Calculated properties

## rhombohedral Be3S2Te2Zn [R3m]
DFT-r2SCAN results
mean atomic volume: 19.8 Å³/atom

## zinc-blende SiGe [F-43m]
PET-OMat-S (machine-learned potential) results
mean atomic volume: 22.0 Å³/atom

## monoclinic Ge2In2O7
DFT-PBE results
mean atomic volume: 13.6 Å³/atom
experimental value: volume 12.54 Å³/atom (diffraction)

## triclinic BrMoTe4 [P-1]
DFT (LDA) results
mean atomic volume: 28.8 Å³/atom

## cubic Al12Mo [Im-3]
DFT-PBEsol results
mean atomic volume: 16.5 Å³/atom

## trigonal ordered In0.5Ga0.5As [P3m1]
DFT-PBE results
mean atomic volume: 26.7 Å³/atom

## cubic ClF3Na4 [Pm-3m]
optB88-vdW results
mean atomic volume: 15.7 Å³/atom

## rhombohedral ordered ZnS0.5Se0.5 [R3m]
CHGNet 0.3.0+D3(BJ) (machine-learned potential) results
mean atomic volume: 21.1 Å³/atom

## orthorhombic C3Hf2Ti [Immm]
SevenNet-0 (machine-learned potential) results
mean atomic volume: 11.9 Å³/atom

## tetragonal Be2CaGe2 [P4/nmm]
PET-OMAD-S (machine-learned potential) results
mean atomic volume: 15.5 Å³/atom
experimental value: volume 16.03 Å³/atom (diffraction)

## monoclinic BaO6SbSrV [Pm]
PET-OMat-S (machine-learned potential) results
remark: doubtful: it relaxed to a cell whose proportions differ from the given one's by over 8%
mean atomic volume: 17.2 Å³/atom

## orthorhombic ordered Sc0.6Al0.4N [Immm]
PET-OMat-S (machine-learned potential) results
mean atomic volume: 10.4 Å³/atom

## monoclinic Al2As6GaIn3 [Pm]
PET-OMat-S (machine-learned potential) results
mean atomic volume: 26.5 Å³/atom

## rhombohedral CoPd [R-3m]
DFT-PBEsol results
mean atomic volume: 12.8 Å³/atom

## orthorhombic NbO4Ti [Cmmm]
DFT-PBEsol results
mean atomic volume: 11.0 Å³/atom

## tetragonal As2BaCoNi [I-4m2]
PET-OMat-S (machine-learned potential) results
mean atomic volume: 20.2 Å³/atom

## orthorhombic Cs2Pd2PtSe4 [Fmmm]
DFT (LDA) results
mean atomic volume: 26.8 Å³/atom

## orthorhombic BiGe2NbSbTa [Imm2]
DFT-PBEsol results
mean atomic volume: 19.3 Å³/atom

## orthorhombic As3N5 [Imm2]
SevenNet-0 (machine-learned potential) results
mean atomic volume: 12.0 Å³/atom

## orthorhombic BaF4Zn [Cmc2_1]
DFT-r2SCAN results
mean atomic volume: 14.8 Å³/atom
experimental value: volume 14.85 Å³/atom (295 K, diffraction)

## hexagonal B4LaRu6Th [P6/mmm]
DFT-PBEsol results
mean atomic volume: 13.3 Å³/atom

## monoclinic Al2As3In2P [Cm]
DFT-PBEsol results
mean atomic volume: 24.7 Å³/atom

## tetragonal SbTeTh [P4/nmm]
DFT-PBEsol results
mean atomic volume: 28.9 Å³/atom

## cubic Mg4O3S [Pm-3m]
PBE+D3(BJ) results
mean atomic volume: 11.8 Å³/atom

## fcc Ir [Fm-3m]
DFT-PBE results
mean atomic volume: 14.5 Å³/atom
experimental value: volume 14.15 Å³/atom (diffraction)

## Hf2TiGeO8 [P1]
MACE-MPA-0+D3(BJ) (machine-learned potential) results
mean atomic volume: 10.7 Å³/atom

## rock salt GeTe
DFT-PBEsol results
mean atomic volume: 25.6 Å³/atom
experimental value: volume 27.16 Å³/atom (diffraction)

## monoclinic Al2CoNi [P2_1]
MACE-MPA-0 (machine-learned potential) results
mean atomic volume: 12.1 Å³/atom

## orthorhombic ordered Zr0.5Ti0.5C [Pmmn]
DFT-PBE results
mean atomic volume: 11.7 Å³/atom

## zinc blende BeS
DFT-PBEsol results
mean atomic volume: 14.2 Å³/atom

## orthorhombic GaSbTi [Fdd2]
PET-OMat-S (machine-learned potential) results
mean atomic volume: 18.8 Å³/atom

## triclinic AuLa2Pt3Si3Sn [P1]
PET-OMat-S (machine-learned potential) results
mean atomic volume: 20.5 Å³/atom